Simulation summary

- wurtzite MgS in P63mc, No. 186: r2SCAN+rVV10 mean atomic volume 22.5 Å^3/atom [experiment: MgS (Fm-3m): volume = 17.61 Å³/atom (diffraction)]
- Na4SiO4 in P-421c, No. 114: PBE mean atomic volume 13.3 Å^3/atom [experiment: Na4SiO4 (P-1): volume = 12.71 Å³/atom (diffraction)]
- V3Cr2OsSi2 in P-4m2: r2SCAN calculated band gap Eg 0.00 eV
- CuCdF4 in I4/mcm, No. 140: PBE largest local moment 0.70 μ_B, magnetic polarization J 0.00 T, magnetic energy difference ΔE = E_other − EFM (lowest-energy other order) -3 meV per magnetic atom
- Li10Fe9O19 in C2/m: r2SCAN+U volumetric mass density 4.30 g/cm3, decomposition energy (negative if stable) 9 meV/atom
- FeReN2 in P-6m2: r2SCAN E_form -0.07 eV/atom
- ErAgW2O8 in C2/m, No. 12: HSE06 (remark: 4f moments left out) net magnetic moment μ 0.00 μB per atom
- Cr2RuO6 in P42/mnm, No. 136: r2SCAN+U net magnetic moment μ 0.22 μB per atom